Computed values

Q: What does PBE+U give for SrLa2CoO5 [I4/mcm, tetragonal]?
A: The length of lattice vector a is 6.852 Å and the lattice parameter c is 11.59 Å.

Q: What does DFT (PBEsol) give for YbGeP2 [P3m1, trigonal] (at p = 2 GPa)?
A: The length of lattice vector a is 4.296 Å, the lattice parameter c is 5.502 Å, the density ρ is 5.808 g/cm3, the mean nearest-neighbor separation is 2.503 Å, the minimum first-shell distance around P is 2.380 Å and the largest P–ligand distance in the first coordination shell is 2.802 Å.

Experimentally, Au2O3 (Fdd2) has a = 10.52, b = 12.827, c = 3.838 Å (diffraction, on the paper's own axes) and a density of 10.61 g/cm³.
Task: estimate the DFT (PBE) result for Au2O3 [Fdd2].
Answer: length of lattice vector a 10.60 Å, b-axis lattice constant 12.99 Å, lattice parameter c 4.058 Å, density ρ 10.51 g/cm3 and mean nearest-neighbor separation 2.004 Å

Task: estimate the DFT (PBEsol) result for Ta4Nb3C7 [R-3m, rhombohedral] (+3% biaxial strain parallel to (0001)).
Answer: length of lattice vector a 3.236 Å, lattice parameter c 52.71 Å, density ρ 11.32 g/cm3, mean nearest-neighbor separation 2.242 Å, minimum first-shell distance around C 2.229 Å and largest C–ligand distance in the first coordination shell 2.268 Å

Task: estimate the DFT (PBEsol) result for Si3C2Ge [Imm2, orthorhombic] (uniaxial strain ∥ [100]: -1.6%).
Answer: length of lattice vector a 3.153 Å, b-axis lattice constant 10.21 Å, lattice parameter c 4.835 Å, density ρ 3.861 g/cm3, mean nearest-neighbor separation 1.984 Å and minimum first-shell distance around C 1.908 Å

Task: estimate the rev-vdW-DF2 result for Hf3S4Se2 [P3m1, trigonal].
Answer: length of lattice vector a 3.653 Å, lattice parameter c 17.83 Å, density ρ 6.621 g/cm3 and mean nearest-neighbor separation 2.572 Å

Q: What does PBE+U give for In2Fe4O9 [Pbam, orthorhombic]?
A: The length of lattice vector a is 8.461 Å, the b-axis lattice constant is 8.620 Å and the lattice parameter c is 6.378 Å.

Task: estimate the DFT (PBE) result for RuRhCo2 [Cm] (+2% biaxial strain in the (010) plane).
Answer: length of lattice vector a 9.665 Å, b-axis lattice constant 2.612 Å, lattice parameter c 4.573 Å, density ρ 10.48 g/cm3, mean nearest-neighbor separation 2.581 Å and minimum first-shell distance around Co 2.559 Å

Experimentally, CaMgSi2O6 (C2/c) has a = 9.747, b = 8.932, c = 5.249 Å (powder XRD, on the paper's own axes). Experimentally, unstrained CaMgSi2O6 (diopside, C2/c) has a density of 3.28 g/cm³ (specific gravity).
Q: What does DFT (PBE) give for diopside (calcium magnesium disilicate) [C2/c, monoclinic] (uniaxial strain ∥ [010]: +1.5%)?
A: The length of lattice vector a is 9.852 Å, the b-axis lattice constant is 9.162 Å, the lattice parameter c is 5.321 Å, the density ρ is 3.124 g/cm3, the mean nearest-neighbor separation is 1.746 Å and the minimum first-shell distance around Ca is 2.344 Å.

Task: estimate the DFT (PBE) result for Ba2TiPbO6 [P4/mmm, tetragonal] (at p = 5 GPa).
Answer: length of lattice vector a 4.145 Å, lattice parameter c 8.241 Å, density ρ 7.338 g/cm3, mean nearest-neighbor separation 2.182 Å, minimum first-shell distance around Pb 2.072 Å and largest Pb–ligand distance in the first coordination shell 2.202 Å

Task: estimate the DFT (PBEsol) result for VTiO3 [Pm-3m, cubic] (at p = 4 GPa).
Answer: length of lattice vector a 3.769 Å, density ρ 4.555 g/cm3, mean nearest-neighbor separation 2.040 Å and average V-site bond length (12 nearest neighbors) 2.665 Å

Task: estimate the DFT (PBEsol) result for K4CuAlF8 [C2/m, monoclinic] (-1% biaxial strain parallel to (001)).
Answer: length of lattice vector a 13.87 Å, b-axis lattice constant 3.787 Å, lattice parameter c 8.638 Å, density ρ 3.071 g/cm3, mean nearest-neighbor separation 2.112 Å and minimum first-shell distance around K 2.469 Å

Q: What does rev-vdW-DF2 give for Co2PCl [R3m, rhombohedral] (at p = 4 GPa)?
A: The length of lattice vector a is 3.379 Å, the lattice parameter c is 18.51 Å, the density ρ is 5.014 g/cm3, the mean nearest-neighbor separation is 2.186 Å, the minimum first-shell distance around Cl is 2.304 Å and the largest Cl–ligand distance in the first coordination shell is 2.304 Å.

Experimentally, unstrained CePtIn (P-62m) has a = 7.653, c = 4.068 Å.
Q: What does DFT-LDA give for CePtIn [P-62m] (+0.5% biaxial strain in the (0001) plane)?
A: The length of lattice vector a is 7.446 Å, the lattice parameter c is 4.008 Å, the density ρ is 11.65 g/cm3, the mean nearest-neighbor separation is 2.853 Å, the minimum first-shell distance around Pt is 2.745 Å and the largest Pt–ligand distance in the first coordination shell is 3.071 Å.

As measured, HfTiO4 (Pbcn) has a density of 7.21 g/cm³.
Q: What does DFT (PBEsol) give for hafnium titanate (HfTiO4) [Pmmm, orthorhombic]?
A: The length of lattice vector a is 3.087 Å, the b-axis lattice constant is 6.638 Å, the lattice parameter c is 6.677 Å, the density ρ is 7.048 g/cm3 and the mean nearest-neighbor separation is 1.995 Å.

Task: estimate the DFT (PBEsol) result for Ga3AlO6 [R3, rhombohedral] (uniaxial strain ∥ [0001]: -0.75%).
Answer: length of lattice vector a 4.957 Å, lattice parameter c 13.24 Å, density ρ 5.873 g/cm3, mean nearest-neighbor separation 1.906 Å, minimum first-shell distance around O 1.881 Å and largest O–ligand distance in the first coordination shell 2.097 Å